Computed values

CoSc2Si2 [P4/mbm, tetragonal], neutral Co antisite on the Si site, 30 atoms per supercell by HSEsol => density of states within about 0.4 eV of the Fermi level 0.362 states/eV per atom, spin polarisation near the Fermi level 17.63 %, net spin moment of the cell 8.135 μB, largest spin moment on one atom 1.813 μB
vanadyl molybdate (VMoO5) [P4/n, tetragonal], Fe atom occupying a Mo lattice site, substitution level 1/4 by HSE12 => net spin moment of the cell 4 μB, largest spin moment on one atom 3.881 μB
Sn2GaIn6 [C2/m, monoclinic] by BEEF-vdW (remark: doubtful) => density of states within about 0.2 eV of the Fermi level 0.414 states/eV per atom
ZrTiCu2Si4 [P4mm], neutral Ti vacancy, 32-atom cell, from the pure elements by MS-B86bl (remark: doubtful: it includes the strain energy of another functional's geometry) => formation energy 3.73 eV
CaNiSb2 [P4/nmm], neutral Sb-on-Ni antisite, 32-atom cell, from the pure elements by PBEsol => formation energy 1.68 eV
BaH4O2Br2 [C2/c] by HSE06 => lattice constant a 10.56 Å, lattice constant b 7.200 Å, lattice constant c 8.437 Å; vs experiment: a = 10.429, b = 7.195, c = 8.375 Å (297 K, neutron diffraction study, on the paper's own axes)
plutonium(III) oxysulfide (Pu2O2S) [P-3m1, trigonal], N atom occupying a S lattice site, substitution level 1/6 by PBEsol => net spin moment of the cell 59 μB, largest spin moment on one atom 4.164 μB
CuSr2 [C2/m, monoclinic] by r2SCAN => formation energy -0.04 eV per atom
V2CS2 [P-3m1] by PBEsol+DMFT => largest lasting moment of a d shell in the paramagnet 0.084 μB, largest instantaneous moment of a d shell 1.745 μB
Hf4ZnN3 [P63/mmc], F substituting for N (site 2 of 2), 1 in 18 by r2SCAN (remark: doubtful) => substitution energy 1.39 eV
AlGa2Hf2 [P4/mbm, tetragonal], neutral Al vacancy, 40-atom supercell, referenced to the pure elements by PET-OMat-S (machine-learned potential) => formation energy 1.70 eV
AlZn4Ti5 [P4/mmm, tetragonal] by PBEsol => density of states within about 0.2 eV of the Fermi level 1.011 states/eV per atom, spin polarisation near the Fermi level -4.53 %, shear modulus (Hill average) 49.35 GPa, Young's modulus (Hill average) 130.4 GPa, elastic constant C11 143.0 GPa, elastic constant C12 110.9 GPa
ZnCuAgGeTe4 [I-4, tetragonal] by PBEsol => density of states within about 0.4 eV of the Fermi level 0.195 states/eV per atom
Pd2La2Ca(101) slab [P4/mbm, tetragonal], slab thickness = 12.7 Å by HISS => density of states within about 0.2 eV of the Fermi level 0.705 states/eV per atom
ZnPd4YMg2 [R-3m, rhombohedral] by r2SCAN => density of states within about 0.4 eV of the Fermi level 0.404 states/eV per atom
NiPtTa4 [P4/mcc, tetragonal] by PET-OMat-S (machine-learned potential) => formation energy -0.32 eV per atom
Cd4BeTe5 [I-4, tetragonal], As atom occupying a Te lattice site (next to 4 Cd), substitution level 1/20 by MS2 => calculated widest gap near the Fermi level 1.345 eV, calculated gap between filled and empty levels 0.000 eV
Ga3PtRu2 [P4/mmm, tetragonal], neutral Ga antisite on the Ru site, 24 atoms per supercell by r2SCAN => density of states within about 0.4 eV of the Fermi level 0.290 states/eV per atom
Al4InP2As3(100) slab [Imm2, orthorhombic], slab thickness = 6.0 Å by r2SCAN => surface energy 0.90 J/m²
ZrHf3C4(110) slab [P4/mmm, tetragonal], slab thickness = 11.6 Å by HISS => density of states within about 0.2 eV of the Fermi level 0.093 states/eV per atom
PdCo5 [P4/mmm, tetragonal] by SevenNet-l3i5 (machine-learned potential) => lowest optical phonon at the zone centre (negative if imaginary) 92.08 cm⁻¹
PdSrP(11-20) slab [P-6m2, hexagonal], slab thickness = 10.2 Å by HSE06 (remark: doubtful: it includes the strain energy of another functional's geometry) => surface energy 1.05 J/m²
antifluorite lithium oxide, As atom occupying an O lattice site, substitution level 1/16 by MN15-L (remark: doubtful: the run may have ended in a false, metastable or unconverged electronic or spin state) => largest spin moment on one atom 0.322 μB
HfS2 [Fd-3m] by mBJ => calculated widest gap near the Fermi level 1.548 eV, calculated gap between filled and empty levels 1.548 eV; vs experiment: HfS2 (P-3m1): band gap = 1.7 eV
bismuth indate (BiInO3) [Pna21, orthorhombic], (100)-oriented surface, slab thickness = 6.0 Å by r2SCAN => surface energy 0.84 J/m²
PdIr2Y3 [Cmmm, orthorhombic], Co atom occupying an Ir lattice site, 25% Co doping by r2SCAN => density of states within about 0.4 eV of the Fermi level 0.463 states/eV per atom, spin polarisation near the Fermi level 0.54 %
Ga2AlAs3 [C2] by LDA => volume 22.1 Å³ per atom
NbAl2KO6(001) slab [C2/c, monoclinic], slab thickness = 11.3 Å by PBEsol => electron affinity 3.38 eV
AlGa2As2Sb [Imm2, orthorhombic] by PBEsol => volume 24.6 Å³ per atom
PdPtFeV(100) slab [I-4m2, tetragonal], slab thickness = 7.5 Å by r2SCAN+rVV10 (remark: doubtful) => magnetic moment 0.90 μB per atom
BeCd3S4 [P-43m], As substituting for S, 1 in 16 by HSE06 (remark: doubtful: it includes the strain energy of another functional's geometry) => substitution energy 2.87 eV
Mo4TaTi [Cmmm, orthorhombic] by EAM (force field) => shear modulus (Hill average) 98.82 GPa, Young's modulus (Hill average) 258.1 GPa, Poisson's ratio (Hill average) 0.306, longitudinal speed of sound in a polycrystal 5.804 km/s, transverse speed of sound in a polycrystal 3.070 km/s, elastic Debye temperature 404.0 K